Ba2AgAuAs2 (barium silver gold arsenide) (P-6m2) by HSE06 → formation energy from the elements -0.98 eV per atom
Zr4RuCu (Cmmm), +0.5% biaxial strain in the (100) plane by PET-OMAD-S (machine-learned potential) → strain-induced change in total energy 0.522 meV per atom, half-trace of the in-plane stress tensor (compression negative) 0.863 GPa
Nb2S (P4/nmm) by rev-vdW-DF2 → density of states within about 0.2 eV of the Fermi energy 0.648 states/eV per atom
BaSrW2O8 (barium strontium tungsten oxide) (I-4) by LDA → excess enthalpy over a mechanical mixture of I41/a BaWO4 and I41/a SrWO4 10.86 meV per atom
KRbLaYTe2S2 (P2/m) by MACE-MPA-0 (machine-learned potential) → formation energy from the elements -1.64 eV per atom
Cr3Si (chromium silicide) (Fm-3m) by LDA (remark: doubtful) → V/N 10.9 A^3/atom [observed: Cr3Si (Pm-3n): volume = 11.81 Å³/atom (diffraction)]
CdHg3STe3 (Amm2), under biaxial strain of -0.8% in the (001) plane by PBEsol → V/N 31.8 A^3/atom
KNa2RbAg2Bi2 (Pm) by r2SCAN → avg. distance from K to its 15 NNs 3.847 Å, avg. distance from Na to its 15 NNs 3.859 Å
NbVN2 (niobium vanadium nitride) (Imm2), ε = +2.4% along [001], all other strain components zero by PBEsol (remark: doubtful) → total EPC strength λ 0.095, electron MFP at 300 K 18.27 nm
ZnAl2Te4 (zinc aluminum telluride) (I-4) by PET-MAD-S 1.6 (machine-learned potential) → formation energy from the elements -0.60 eV per atom
TiRe2Mo intermetallic (Fm-3m) by rSCAN → calculated energy band gap 0.00 eV
Zr2Ta2SiGe (Imma), under biaxial strain of +1% in the (001) plane by PBEsol → lowest optical phonon frequency at Γ (imaginary shown as negative) 60.88 cm^-1
Be2SSe (I-42d) by MGGAC → harmonic average of the effective mass of holes over crystal directions 0.604 m₀
KLi2SbSeS3 (Cm) by r2SCAN → harmonic average of the effective mass of holes over crystal directions 1.577 m₀, highest phonon frequency at q = 0 for the cell used in the calculation 379.1 cm^-1, excess enthalpy over a mechanical mixture of I-42m KLi2SbSe4 and I-42m KLi2SbS4 2.671 meV per atom
LiCuHfBr6 (lithium copper hafnium bromide) (R3), [1-100]–[0001] shear strain: +0.75% by DD-PBE0 → calculated energy band gap 4.03 eV
Nb2V2CN3 (Pm) by LDA → density of states within about 0.2 eV of the Fermi energy 0.537 states/eV per atom